DFT results

InGaMgO4 in #160, (0001)-plane biaxial strain: -0.8%
functional: optB88-vdW
average electron effective mass: 0.23 m₀

VPtSe2Te2 in P-3m1, on the lattice of TaPtSe2Te2
functional: LDA (VWN)
theoretical band-gap energy: 0.00 eV

ZrTiS4 in P2/m, +3% biaxial strain in the (100) plane
functional: HSE06+D3
longest Ti–X distance (X = first-shell neighbor): 2.462 Å
out-of-plane strain normal to (100): -1.098 %

C7H7ClN2O in #2
functional: RS-DDH
theoretical band-gap energy: 5.07 eV

cesium trichlorovanadate(II) in #194, (0001)-plane biaxial strain: +1%
functional: r2SCAN
remark: doubtful: the run may have ended in a false, metastable or unconverged electronic or spin state
net spin moment: 0.45 μB per atom

Ag2GeS3 in #9, (001)-plane biaxial strain: -3%
functional: PBEsol
lattice parameter a: 6.500 Å
lattice parameter b: 11.74 Å
c-axis length: 6.840 Å
density: 5.086 g/cm³
average nearest-neighbour interatomic distance: 2.287 Å
minimum distance from Ag to its nearest neighbors: 2.419 Å
observed: unstrained Ag2GeS3 (orthorhombic, Cmc21): density 4.828 g/cm³ (calculated from lattice parameters, X-ray)

HfCrNb2C4 in C2/m, on the lattice of TiCrNb2C4
functional: PBEsol
net spin moment: 0.19 μB per atom

TaV3Cu4 in #25
functional: MS0
DOS within ~0.2 eV of EF: 0.511 states/eV per atom

Fe4Co8Al3Si in #221
functional: r2SCAN
ΔEf: -0.44 eV/atom

RbFeO6I in P312, at 5 GPa
functional: rMGGAC
highest spin magnetic moment among all atomic sites: 1.784 μ_B
optical transition energy (median): 6.035 eV

Ti3Pd5 in #123
functional: BEEF-vdW
bulk modulus B: 150 GPa

Hf2Ir2CoNiAl2 in #115, uniaxially strained by -1% along [100]
functional: r2SCAN
DOS within ~0.2 eV of EF: 0.409 states/eV per atom
spin polarisation near the Fermi level: 32.98 %
highest spin magnetic moment among all atomic sites: 1.407 μ_B
strain energy Es: 0.840 meV atom⁻¹
uniaxial stress (tension positive): -2.071 GPa

Ta2IrAl5 in #12, uniaxially strained by +1.2% along [010]
functional: HSE06
DOS within ~0.2 eV of EF: 0.408 states/eV per atom
strain energy Es: 1.726 meV atom⁻¹
uniaxial stress (tension positive): 2.821 GPa

ordered PtIn0.75Ga0.25 in #139
functional: PET-OMAD-S (machine-learned potential)
Poisson's ratio (Voigt–Reuss–Hill average): 0.453
longitudinal acoustic velocity (polycrystalline average): 3.422 km/s
transverse wave speed cT in a polycrystalline solid: 1.000 km/s
Debye temperature derived from elastic moduli: 132.5 K

3R β-CuCNS, uniaxially strained by -0.8% along [11-20]
functional: WC
theoretical lowest direct band-gap energy E_dir: 2.287 eV
observed: CuCNS (rhombohedral beta-CuCNS, R3m): smallest direct gap 3.84 eV (film, UV-vis absorption)

NiPd7B4 in #8
functional: PBEsol
DOS within ~0.4 eV of EF: 0.284 states/eV per atom

Ba2TiO3H in #71
functional: HSE06
ΔEf: -2.38 eV/atom

zinc tantalate in #5, (001)-plane biaxial strain: +1.2%
functional: PBEsol
remark: doubtful
average electron effective mass: 1.21 m₀

Ir3RuO8 in #71, uniaxially strained by +2% along [100]
functional: r2SCAN-L
DOS within ~0.4 eV of EF: 0.485 states/eV per atom

UFe2P2 in #129, (001)-plane biaxial strain: +1.5%
functional: PBEsol
out-of-plane strain normal to (001): -1.292 %

BaSr2Mg3O6 in #5, shear strain of +3% between the [100] and [010] directions
functional: EV93
theoretical lowest direct band-gap energy E_dir: 3.952 eV

Ru2CoAl4 in #166
functional: HSE06
theoretical band-gap energy: 0.00 eV

Cs2LiMnH6 in P-3m1
functional: PET-OMat-S (machine-learned potential)
ΔEf: -0.23 eV/atom

CuInSbS4 in #74
functional: PBEsol
bulk modulus B: 78 GPa